First-principles data

Crystal & Symmetry & System & Functional & Remark & Result & lab value \\
\hline
CdTaNO2 & P4mm & - & HISS+SOC & without LO-TO splitting & ω$_{max}$(Γ) 815 1/cm & - \\
LiTaTe$_2$ & #194 & - & HSE06@PBE & - & theoretical band-gap energy 0.85 eV & - \\
C$_{14}$H$_{16}$Cl$_2$N$_2$O$_6$ & #2 & at 2 GPa & r2SCAN+D3(BJ) & - & volume 8.4 Å^3/atom & C14H16Cl2N2O6 (P-1) at ambient pressure: volume 9.91 Å³/atom (180 K, diffraction) \\
HgCu$_5$ & #189 & - & HSE06 & - & theoretical band-gap energy 0.00 eV & - \\
TaAl$_6$ & #12 & - & EAM (force field) & without LO-TO splitting & ω$_{max}$(Γ) 289 1/cm & - \\
TiNb2Cu & P4mm & - & PET-OMat-S (machine-learned potential) & - & formation enthalpy 0.02 eV/atom & - \\
Mo$_2$Si & #162 & -0.75% biaxial strain parallel to (0001) & r²SCAN & - & lattice parameter a 5.820 angstrom; cell length c 5.377 angstrom; mass per unit volume 6.949 g/cm3; average nearest-neighbor distance 2.411 angstrom; smallest first-neighbour distance of silicon 2.470 angstrom; longest Si bond length in the first coordination shell 2.471 angstrom & - \\
LaYbH$_2$O$_4$ & #6 & - & HSE06 & - & optical absorption threshold at 10 per micron 6.589 eV; 589 nm reflectivity 8.521 %; n(589 nm) 1.825; extinction coefficient at 589 nm 0.000; n(193 nm) 2.244; extinction coefficient at 193 nm 0.091 & - \\
Eu$_2$MgH$_6$ & #164 & - & WC & - & maximum local spin moment 6.779 μ_B & - \\
Sn$_5$Pb$_2$Si$_3$ & #44 & +0.5% biaxial strain parallel to (001) & r²SCAN & - & longest Sn bond length in the first coordination shell 2.877 angstrom & - \\
Mg$_2$ZrTiO$_6$ & #123 & - & WC & - & theoretical band-gap energy 0.65 eV & - \\
Fe$_2$Pd$_3$Ni$_3$ & #6 & +1.5% biaxial strain parallel to (001) & AM05 & - & density of states N(E) averaged over approximately E$_F$ ± 0.2 eV 1.085 states/eV per atom; spin polarization P close to the Fermi level -66.79 %; maximum local spin moment 2.830 μ_B & - \\
tetragonal SrRuO$_3$ & #140 & at 3 GPa & HSE06 & - & theoretical band-gap energy 0.00 eV & SrRuO3 (phase not stated) at ambient pressure: band gap 0 eV (metallic, no gap) \\
CBr2Te4 & Pna21 & - & PBEsol & doubtful: it includes the strain energy of another functional's geometry & formation enthalpy 0.21 eV/atom & - \\
Rb$_2$PtF$_6$ & #164 & - & PBEsol & doubtful & harmonic average of the effective mass of holes over crystal directions 6.007 m₀ & - \\
TaMoSi$_2$C$_4$ & #156 & P3m1 configuration, 20% heteroatomic pairs & revTPSS & - & theoretical band-gap energy 0.00 eV & - \\
MgNbRuAl & #216 & - & LDA & without LO-TO splitting & ω$_{max}$(Γ) 369 1/cm & - \\
orthorhombic perovskite BaTiO$_3$ & - & - & PBEsol & - & theoretical band-gap energy 2.15 eV & BaTiO3 (tetragonal, P4mm): band gap 3.2 eV (approximate) \\
In$_2$Al$_2$NAs$_3$ & #38 & strained +2.25% in shear between [100] and [001] & PBEsol & doubtful: the average over energy may be far from the value at the Fermi level itself, and can even change the other way & density of states N(E) averaged over approximately E$_F$ ± 0.2 eV 0.128 states/eV per atom & - \\
MgTi4N5 & Immm & - & PBEsol & - & volume 9.4 Å^3/atom & - \\
Cr$_2$B$_3$ & #63 & uniaxial strain ε = +0.5% along [010] & PBEsol & - & density of states N(E) averaged over approximately E$_F$ ± 0.2 eV 0.626 states/eV per atom; strain energy 0.271 meV atom⁻¹; σ (uniaxial, tension positive) 2.738 GPa & - \\
Sn2Re2STe7 & P3m1 & - & PBEsol & doubtful: it includes the strain energy of another functional's geometry & formation enthalpy 0.18 eV/atom & - \\
MgAl$_2$S$_4$ & #166 & - & PET-OMat-S+D3(BJ) (machine-learned potential) & - & bulk modulus 46 GPa & - \\
VAu$_2$ & #63 & - & HSE06 & doubtful & volume 17.0 Å^3/atom & volume 15.93 Å³/atom (diffraction) \\